HSE predicts that Y incorporated on the Mo sublattice in tetragonal strontium molybdate (25% Y) has a theoretical widest DOS gap near the Fermi level EF of 2.087 eV, a theoretical occupied-unoccupied gap of 0.842 eV, a total spin moment per cell of 3 Bohr magnetons and a largest single-site spin moment (m_max) of 0.865 Bohr magnetons.

DD-r2SCANH predicts that Sr substituting for Ba (site 1 of 2) in Ba2WO5 in Pnma (1 in 8) has a theoretical widest DOS gap near the Fermi level EF of 5.188 eV and a theoretical occupied-unoccupied gap of 5.188 eV. Experiment gives undoped Ba2WO5 (Pnma) a band gap of 3.9 eV (powder, UV-vis diffuse reflectance).

Hartree-Fock predicts that Li₂H₄O₂BrI in Pmm2 has a theoretical widest DOS gap near the Fermi level EF of 11.23 eV and a theoretical occupied-unoccupied gap of 11.23 eV.

GGA-PBEsol predicts that CaRa₂SeO₆ in Fm3̄m has a theoretical widest DOS gap near the Fermi level EF of 2.052 eV and a theoretical occupied-unoccupied gap of 2.052 eV.